Calculated properties

## trigonal MoTiN₂ in P312
r2SCAN results
cell length a: 4.943 Å
lattice constant c: 5.553 Å
ρ: 7.286 g cm⁻³
mean nearest-neighbour distance: 2.141 Å

## stannite CdCu₂GeTe₄
r2SCAN+rVV10 results
volume per atom: 28.2 Å³ per atom

## HfZrS2Te2 in P-3m1
LDA results
volume per atom: 24.0 Å³ per atom

## tetragonal Er₂SbO₂ in I4/mmm
HSE06 results
net magnetic moment μ: 1.20 μB/atom

## ZnSe (zinc monoselenide), -1.5% uniaxial strain along [001]
Stillinger-Weber (force field) results
volume per atom: 22.7 Å³ per atom
experimental value: unstrained ZnSe (F-43m): volume = 22.76 Å³/atom (diffraction)

## tetragonal Ba₂P in I4₁/amd, on the lattice of Sr2P
optB88-vdW results
DOS within ~0.2 eV of EF: 0.619 states/eV per atom

## tetragonal GaNi₂Mo in P4/mmm, on the lattice of MoNi2Al
WC results
DOS within ~0.2 eV of EF: 0.864 states/eV per atom

## monoclinic SnHgCu₂STe₃ in Cm, at 4.5 GPa
r2SCAN+SOC results
calculated electronic band gap: 0.00 eV

## rhombohedral CrRbTe₂ in R3m
WC results
net magnetic moment μ: 0.75 μB/atom

## HfTaCd in P4/nmm, on the lattice of HfTaAg
vdW-DF3-opt1 results
calculated electronic band gap: 0.00 eV

## cubic AlAuHf in F4̄3m
PBEsol results
lowest zone-center optical phonon frequency (negative if imaginary): 163.2 1/cm
linear birefringence (e-ray index minus o-ray index): 0.000

## cubic MgBa in Pm3̄m
r2SCAN results
DOS within ~0.2 eV of EF: 0.813 states/eV per atom
mean Fermi speed: 5.288 10⁵ m/s
Voigt–Reuss–Hill shear modulus: 11.89 GPa
VRH Young's modulus: 28.84 GPa
elastic stiffness coefficient c11: 25.18 GPa
elastic stiffness coefficient c12: 12.51 GPa

## tetragonal InAgCa₂ in P4/mmm
r2SCAN results
volume per atom: 26.7 Å³ per atom

## monoclinic Ga₁₁Al in Cm
r2SCAN results
ρ: 5.043 g cm⁻³
mean nearest-neighbour distance: 2.528 Å
cell length a: 12.16 Å
b-axis lattice constant: 6.978 Å
lattice constant c: 7.419 Å
cell angle beta (conventional cell): 123.9 degrees

## YNbO4 in Cmc21
DD-r2SCANH results
calculated smallest valence-to-conduction band gap at the same k-point: 5.420 eV
experimental value: YNbO4 (C2/c): optical gap = 4.3 eV (luminescence excitation spectrum)

## hexagonal HfSiO₄ (hafnium(IV) silicate) in P6₃mc
PBEsol+U results
volume per atom: 23.0 Å³ per atom
experimental value: HfSiO4 (I41/amd): volume = 10.73 Å³/atom (diffraction)

## tetragonal Zn₂Cu₂La in I4/mmm, +3% biaxial strain in the (110) plane
r2SCAN results
volume per atom: 18.3 Å³ per atom

## monoclinic Mo₁₀TiTa in C2/m
HSE03 results
DOS within ~0.4 eV of EF: 0.409 states/eV per atom
formation energy referenced to the Cmmm phases of TiMo₅ and TaMo₅: -1.864 meV/atom

## tetragonal ordered Mn₂FeGe₀.₅Si₀.₅ in P4̄m2, at 8 GPa
r2SCAN results
remark: doubtful
relative volume change: -5.614 %

## BaAl2C2 in P-3m1
PBEsol results
elastic stiffness coefficient c33: 259.3 GPa
elastic stiffness coefficient c44: 76.81 GPa
Hill-averaged Poisson ratio: 0.200
vL (polycrystal): 6.826 km s⁻¹
aggregate shear-wave velocity VS: 4.182 km s⁻¹
ΘD (elastic): 557.5 K

## orthorhombic Sc₂SSe₂ in Immm
r2SCAN results
lowest zone-center optical phonon frequency (negative if imaginary): 107.9 1/cm
isotropic average of the lattice thermal conductivity tensor at 300 K: 9.711 W/(m K)
isotopically pure lattice thermal conductivity κ_pure at 300 K, averaged over x, y and z: 9.905 W/(m K)

## trigonal AlGaIn₄As₆ in P3m1
PBEsol results
elastic stiffness coefficient c44: 23.96 GPa
Hill-averaged Poisson ratio: 0.290
estimated Vickers hardness (empirical correlation): 4.358 GPa
vL (polycrystal): 4.298 km s⁻¹
aggregate shear-wave velocity VS: 2.337 km s⁻¹
ΘD (elastic): 260.9 K

## Sr2Cu2InSi in P4mm, on the lattice of Sr2Ir2InSi
HSEsol+SOC results
DOS within ~0.2 eV of EF: 0.394 states/eV per atom

## monoclinic AuKRbAs in P2₁/m
r2SCAN results
remark: doubtful
ε(0): 11.3

## Nb3Mo5 in C2
PBEsol results
volume per atom: 16.1 Å³ per atom

## tetragonal Zn₆CuMn in P4/mmm, -1% biaxial strain in the (001) plane
r2SCAN+rVV10 results
remark: doubtful
energy difference ΔE with respect to the unstrained lattice: 0.423 meV/atom

## tetragonal ordered Ga₀.₂Al₀.₈Sb in I4̄m2
MACE-MPA-0 (machine-learned potential) results
lowest zone-center optical phonon frequency (negative if imaginary): 48.42 1/cm

## tetragonal ordered Ba₀.₇₅Ca₀.₂₅Se in P4/mmm, -3% uniaxial strain along [110]
r2SCAN results
calculated smallest valence-to-conduction band gap at the same k-point: 2.189 eV

## cubic IrPS in P2₁3, +1.2% uniaxial strain along [001]
PBEsol results
volume per atom: 15.0 Å³ per atom

## cubic CrMoW₂ in Fm3̄m, on the lattice of V2MoCr
LDA results
DOS within ~0.2 eV of EF: 0.496 states/eV per atom
mean Fermi speed: 4.124 10⁵ m/s
largest single-site spin moment (m_max): 0.000 μB

## tetragonal PdTa in P4/nmm, +3% biaxial strain in the (001) plane
vdW-DF3-opt1 results
remark: without LO-TO splitting
highest phonon wavenumber at q = 0 (without LO–TO splitting): 181 1/cm

## monoclinic BiYSr₂O₆ in C2/m
HSE06 results
remark: doubtful
directionally averaged hole effective mass (harmonic mean): 1.553 m_0